Compound, Space group, Case, measured, Functional, Remark, Result
marcasite FeTe2, Pnnm, -, -, HSE06+D3, -, net spin moment 0.00 μB/atom
orthorhombic perovskite NaOsO3, -, -, "bulk modulus 152 GPa (orthorhombic perovskite, synchrotron XRD compression to 41 GPa)", LAK, -, bulk modulus B 172 GPa
dysprosium gallium garnet (Dy3Ga5O12), -, -, "a = 12.306 Å (300 K, diffraction)", r2SCAN meta-GGA, -, unit-cell edge length a 12.267 Å
K3SbS4, "Cmc2_1, no. 36", -, -, BLYP, the highest polar mode's, TO phonon frequency at Γ 338 cm⁻¹
shandite Co3Sn2S2, -, -, "ordered moment 0.28 μB (rhombohedral shandite, single crystal, for Co, 8 K, elastic neutron scattering)", DFT-LDA, -, m_spin(Co) 0.26 μB
NaI, "Fm-3m, no. 225", geometry optimized at the r²SCAN+rVV10 level, "electronic permittivity 2.91 (rock-salt, square of optical refractive index)", "r²SCAN with spin-orbit coupling, by independent particles and with the shift to HSE06's gap", -, high-frequency relative permittivity 3.42
RbBiGeS4, "P2_1/c, no. 14", -, -, vdW-DF2, -, formation enthalpy -0.71 eV/atom
monoclinic LaPO4, -, -, "formation enthalpy -1994 kJ/mol (powder, 298 K, oxide melt solution calorimetry)", "PET-OMATPES (a learned potential that was trained on r²SCAN), at its own relaxed structure and not DFT's", -, formation enthalpy -3.30 eV/atom
YNi2B2C, "I4/mmm, no. 139", -, "bulk modulus 201.6 GPa (single crystal, 77 K, from ultrasonic single-crystal elastic constants)", PBE+D3, -, bulk modulus B 195 GPa
Li3N, P6/mmm, on the r2SCAN structure, band gap 2.2 eV (300 K), HISS, -, calculated bandgap energy 2.57 eV
B1 SrTe, -, -, a = 6.66 Å (cF8), rev-vdW-DF2, -, unit-cell edge length a 6.656 Å
Ru3Sn7, "Im-3m, no. 229", -, "volume 20.46 Å³/atom (293 K, diffraction)", HSE06+D3, -, average volume per atom 19.5 A^3/atom
AlB2-type TiB2, "P6/mmm, no. 191", -, "shear modulus 259 GPa (polycrystal, dynamic resonance), Young's modulus 540 GPa (ceramic, hot pressed), Poisson's ratio 0.11 (polycrystal), C11 690 GPa (single crystal), C12 48 GPa (single crystal, dynamic resonance), C13 95.25 GPa (single crystal, 300 K)", AM05, -, rigidity modulus μ of the isotropic aggregate 273 GPa; polycrystalline Young's modulus E 612 GPa; isotropic Poisson's ratio 0.120; c11 682 GPa; c12 71.4 GPa; c13 114 GPa
ReCl3, "R-3m, no. 166", -, volume 26.13 Å³/atom (diffraction), HSE06+D3, -, average volume per atom 24.7 A^3/atom
VAu2, "Cmcm, no. 63", -, volume 15.93 Å³/atom (diffraction), r²SCAN+rVV10, -, average volume per atom 16.4 A^3/atom
B4C, "Cm, no. 8", -, B4C (R-3m): refractive index 3.19 (at 18500 nm), HSEsol, "of the electrons alone, at long wavelengths", real part of the refractive index 2.56; birefringence 0.0323